Q: What does hybrid DFT (HSE06) give for the InRhO<sub>3</sub> perovskite(1 0 0) surface (8.1 Å thin film)?
A: The calculated direct band gap is 1.859 eV.

Task: estimate the vdW-DF-C09 result for the (110) surface of Ba4P2O [Cmce] (9.7 Å film).
Answer: calculated direct band gap 1.328 eV

Experimentally, CdSe0.8Te0.2 (alloy, P63mc) has a band gap of 1.56 eV (film, optical absorption).
Task: estimate the hybrid DFT (HSE06) result for the Cd<sub>5</sub>Se<sub>4</sub>Te(1 0 0) surface [#82] (9.7 Å thin film).
Answer: calculated direct band gap 1.839 eV

Q: What does DFT-PBEsol give for a (1 1 1)-oriented surface of vacancy-ordered double perovskite potassium hexachlorotitanate(IV) [#225] (16.9 Å thin film)?
A: The calculated direct band gap is 2.138 eV.

Task: estimate the HISS result for Pb5S2SeTe2 [C2/m].
Answer: calculated direct band gap 1.069 eV

Q: What does HISS+SOC give for the Ge<sub>3</sub>C<sub>2</sub>(1 1 0) surface [#44] (8.1 Å thin film)?
A: The calculated direct band gap is 0.790 eV.

Q: What does HSE12 give for a two-dimensional crystal of In<sub>4</sub>Se<sub>3</sub>S [#6] (1L nanosheet)?
A: The calculated direct band gap is 2.760 eV.

Task: estimate the hybrid DFT (HSE06) result for the Ba<sub>2</sub>Zn<sub>2</sub>PAsO(0 1 0) surface [#8] (6.1 Å thin film).
Answer: calculated direct band gap 1.489 eV